DFT results

We ran r²SCAN on RhCuGa2 (I-4m2) (using the CoCuGa2 cell parameters) and found that its calculated band gap is 0.00 eV.
We ran GGA-PBEsol on AgInGa (Ima2) (on the lattice of AgInSn) and found that its calculated band gap is 0.00 eV.
When platinum ditelluride (PtTe2) (P-3m1) (biaxial ε∥ = -0.8%, (0001) plane) is calculated with HSE, the calculated band gap is 0.00 eV. When PtTe2 (1T monolayer, P-3m1) is measured, the band gap is 0.51 eV (monolayer, film, scanning tunneling spectroscopy).
When NbW (Cmmm) (at 5 GPa) is calculated with HSE, the calculated band gap is 0.00 eV.
When MgIn2SnAs4 (I-42m) (biaxial ε∥ = +0.5%, (001) plane) is calculated with GW (G0W0@HSE06), the calculated band gap is 0.99 eV.
When Co3N (P6322) (+1.5% uniaxial strain along [0001]) is calculated with rMGGAC, the calculated band gap is 0.00 eV.
When 1T-SiTe2 (P-3m1) (-2% uniaxial strain along [11-20]) is calculated with HISS+SOC, the calculated band gap is 0.00 eV.
When HfTa2W3 (Amm2) is calculated with HSE, the calculated band gap is 0.00 eV.
We ran DD-RSH-CAM on LuScSe2BrCl (Pmm2) and found that its calculated band gap is 3.16 eV.
We ran HSE on PdSbSe (Pmn21) and found that its calculated band gap is 0.00 eV. When PdSbSe (phase not stated) is measured, the band gap is 0 eV (a metal, no gap).
We ran DD-r2SCANH on Sc2PbTiO6 (R3) and found that its calculated band gap is 4.24 eV.
When CaAg2In (Fm-3m) (4.5 GPa) is calculated with N12-SX, the calculated band gap is 0.00 eV.